Computed values

- monoclinic NaCa7V8O16 (C2/m): HSE06 highest magnetic moment on any atom 2.20 μ_B, spontaneous magnetization 0.16 T, energy by which FM order is favored over the best competing order -118 meV per magnetic atom
- triclinic Mg3Al4Mo(HPO4)4(PO4)4·8H2O (P1): r²SCAN highest magnetic moment on any atom 2.16 μ_B, spontaneous magnetization 0.06 T
- monoclinic K2CrO3 (C2/c): r²SCAN (remark: the magnetic order is undecided) highest magnetic moment on any atom 1.54 μ_B, spontaneous magnetization 0.25 T, energy by which FM order is favored over the best competing order 0.0 meV per magnetic atom
- orthorhombic NiIn12V3O28 (Imm2): r²SCAN (remark: the magnetic order is undecided) highest magnetic moment on any atom 0.35 μ_B, spontaneous magnetization 0.02 T, energy by which FM order is favored over the best competing order 0.0 meV per magnetic atom
- hexagonal FeCo5 (P-62m): r²SCAN highest magnetic moment on any atom 2.85 μ_B, spontaneous magnetization 2.06 T, magnitude of the spin polarization at the Fermi level 77 %, energy by which FM order is favored over the best competing order 137 meV per magnetic atom
- triclinic Ba16MgMn7I48 (P-1): r²SCAN+U+rVV10 (remark: the magnetic order is undecided) highest magnetic moment on any atom 4.61 μ_B, spontaneous magnetization 0.02 T, energy by which FM order is favored over the best competing order -1 meV per magnetic atom
- hexagonal Ti2PSe (P-6m2): r²SCAN highest magnetic moment on any atom 0.48 μ_B, spontaneous magnetization 0.22 T, magnitude of the spin polarization at the Fermi level 16 %, energy by which FM order is favored over the best competing order 4.4 meV per magnetic atom
- rhombohedral Pd8Pt7NbF48 (R-3): r²SCAN0 (remark: the magnetic order is undecided) highest magnetic moment on any atom 1.51 μ_B, spontaneous magnetization 0.20 T, energy by which FM order is favored over the best competing order 4 meV per magnetic atom
- triclinic Sr8Zr7MoO24 (P-1): r²SCAN0 highest magnetic moment on any atom 1.08 μ_B, spontaneous magnetization 0.00 T, energy by which FM order is favored over the best competing order -2 meV per magnetic atom
- triclinic Bi3Nb12WO36 (P1): r²SCAN (remark: the magnetic order is undecided) highest magnetic moment on any atom 1.21 μ_B, spontaneous magnetization 0.05 T, energy by which FM order is favored over the best competing order 0.0 meV per magnetic atom
- tetragonal CrNi4 (I4/m): r²SCAN highest magnetic moment on any atom 2.36 μ_B, spontaneous magnetization 0.00 T, magnitude of the spin polarization at the Fermi level 0.00 %, energy by which FM order is favored over the best competing order -108 meV per magnetic atom
- monoclinic W17O47 (P2/m): r²SCAN+U (remark: the magnetic order is undecided) highest magnetic moment on any atom 0.62 μ_B, spontaneous magnetization 0.02 T, magnitude of the spin polarization at the Fermi level 7 %, energy by which FM order is favored over the best competing order -5 meV per magnetic atom
- tetragonal ZrFe4Al8 (I4/mmm): r²SCAN highest magnetic moment on any atom 1.89 μ_B, spontaneous magnetization 0.40 T, magnitude of the spin polarization at the Fermi level 8 %, energy by which FM order is favored over the best competing order 14 meV per magnetic atom
- α-EuB2O4: r²SCAN (remark: the magnetic order is undecided) highest magnetic moment on any atom 6.76 μ_B, spontaneous magnetization 0.96 T, energy by which FM order is favored over the best competing order 0.0 meV per magnetic atom
- cubic Nb6Pd7Al16 (Fm-3m): r²SCAN+rVV10 highest magnetic moment on any atom 0.33 μ_B, spontaneous magnetization 0.08 T, magnitude of the spin polarization at the Fermi level 54 %, energy by which FM order is favored over the best competing order 8 meV per magnetic atom
- orthorhombic BaMn3O6 (Pnma): r²SCAN highest magnetic moment on any atom 3.16 μ_B, spontaneous magnetization 0.00 T, energy by which FM order is favored over the best competing order -58 meV per magnetic atom
- orthorhombic La6CoIn2 (Amm2): r²SCAN highest magnetic moment on any atom 1.38 μ_B, spontaneous magnetization 0.00 T, magnitude of the spin polarization at the Fermi level 0.00 %, energy by which FM order is favored over the best competing order -51 meV per magnetic atom
- monoclinic NiO(OH) (Cm): r²SCAN+U+rVV10 highest magnetic moment on any atom 1.00 μ_B, spontaneous magnetization 0.36 T, energy by which FM order is favored over the best competing order 3 meV per magnetic atom
- rhombohedral Ca3Mg2Ni13 (R-3m): r²SCAN highest magnetic moment on any atom 0.55 μ_B, spontaneous magnetization 0.22 T, magnitude of the spin polarization at the Fermi level 40 %, energy by which FM order is favored over the best competing order 12 meV per magnetic atom
- NbVO4 (P21/c): r²SCAN+U highest magnetic moment on any atom 1.46 μ_B, spontaneous magnetization 0.00 T
- cubic MoPt3 (Pm-3m): r²SCAN highest magnetic moment on any atom 1.57 μ_B, spontaneous magnetization 0.39 T, magnitude of the spin polarization at the Fermi level 64 %, energy by which FM order is favored over the best competing order 74 meV per magnetic atom
- monoclinic CuC6O4N6H4 (P21/c): r²SCAN+rVV10 (remark: the magnetic order is undecided) highest magnetic moment on any atom 0.68 μ_B, spontaneous magnetization 0.06 T, energy by which FM order is favored over the best competing order 0.0 meV per magnetic atom
- rhombohedral Tm6ReO12 (R-3): r²SCAN (remark: 4f moments left out; the magnetic order is undecided) highest magnetic moment on any atom 0.46 μ_B, spontaneous magnetization 0.05 T, energy by which FM order is favored over the best competing order 0.0 meV per magnetic atom
- monoclinic Bi7Cu16TaO32 (C2): r²SCAN+U (remark: the magnetic order is undecided) highest magnetic moment on any atom 0.65 μ_B, spontaneous magnetization 0.00 T, energy by which FM order is favored over the best competing order -5 meV per magnetic atom
- tetragonal KNa2NiO2 (I4/mmm): r²SCAN (remark: the magnetic order is undecided) highest magnetic moment on any atom 0.80 μ_B, spontaneous magnetization 0.00 T, energy by which FM order is favored over the best competing order -0.2 meV per magnetic atom
- orthorhombic CrZr27Te26 (Amm2): r²SCAN highest magnetic moment on any atom 4.00 μ_B, spontaneous magnetization 0.06 T, magnitude of the spin polarization at the Fermi level 26 %, energy by which FM order is favored over the best competing order 9 meV per magnetic atom
- wilkmanite (Ni3Se4) (C2/m): r²SCAN+rVV10 highest magnetic moment on any atom 0.83 μ_B, spontaneous magnetization 0.04 T, magnitude of the spin polarization at the Fermi level 33 %
- orthorhombic Ca23Zr4VO32 (Cmmm): r²SCAN0 (remark: the magnetic order is undecided) highest magnetic moment on any atom 2.39 μ_B, spontaneous magnetization 0.04 T
- NdMnO4 (I41/amd): r²SCAN+U (remark: 4f moments left out) highest magnetic moment on any atom 1.53 μ_B, spontaneous magnetization 0.00 T, energy by which FM order is favored over the best competing order -5 meV per magnetic atom
- NiWO4 (P2/c): r²SCAN+U highest magnetic moment on any atom 1.70 μ_B, spontaneous magnetization 0.00 T, energy by which FM order is favored over the best competing order -8 meV per magnetic atom; vs expt.: ordered moment = 2.25 μB (single crystal, for Ni, single-crystal neutron diffraction)
- cubic ZrFeSb (F-43m): r²SCAN highest magnetic moment on any atom 1.66 μ_B, spontaneous magnetization 0.20 T, magnitude of the spin polarization at the Fermi level 99 %, energy by which FM order is favored over the best competing order 12 meV per magnetic atom
- B2 TmIr: r²SCAN (remark: 4f moments left out; the magnetic order is undecided) highest magnetic moment on any atom 0.17 μ_B, spontaneous magnetization 0.00 T, magnitude of the spin polarization at the Fermi level 0.00 %, energy by which FM order is favored over the best competing order -3 meV per magnetic atom